Computed values

We ran DFT (r2SCAN) on MoTiN2 in P-6m2 and found that its DOS within ~0.2 eV of E_F is 0.285 states/eV per atom and its Fermi velocity averaged over the Fermi surface is 2.218 10⁵ m/s. We ran revTPSS on Fe4PbSi3 in R3 and found that its DOS within ~0.2 eV of E_F is 0.740 states/eV per atom, its spin polarization near the Fermi level is -76.16 % and its highest spin moment of any atom is 1.514 μB. When Ru3LaSi2 in P6/mmm (ε_biax = -2.4% in the (0001) plane) is calculated with DFT-PBEsol, the V/N is 16.0 Å3/atom. As measured, unstrained Ru3LaSi2 (P63/m) has a volume of 16.55 Å³/atom (diffraction). When tetragonal sodium niobate in P4/mbm is calculated with HSE06@PBE, the theoretical lowest direct bandgap is 4.079 eV. Measurements on NaNbO3 (Pbcm) find a smallest direct gap of 4.45 eV (295 K, spectroscopic ellipsometry). We ran revPBE on Co3VN in Pm-3m and found that its DOS within ~0.2 eV of E_F is 1.019 states/eV per atom, its spin polarization near the Fermi level is 35.85 % and its highest spin moment of any atom is 1.387 μB. We ran PBE0@PBE on Na2MoO4 (sodium molybdate) in Fd-3m (ε_biax = -1.5% in the (111) plane) and found that its theoretical lowest direct bandgap is 6.950 eV. Measurements on unstrained Na2MoO4 (Fd-3m) find an optical gap of 4.57 eV (absorption edge from [F(R)hv]^2 plot, UV-Vis diffuse reflectance). We ran DFT-PBE on BaLiAs in P-6m2 (ε_biax = +2.4% in the (0001) plane) and found that its energy relative to the unstrained structure is 8.209 meV atom⁻¹ and its average in-plane stress (tensile positive) is 1.960 GPa. We ran revTPSS on CoCu3N in R3m and found that its net spin moment is 0.16 Bohr magnetons per atom.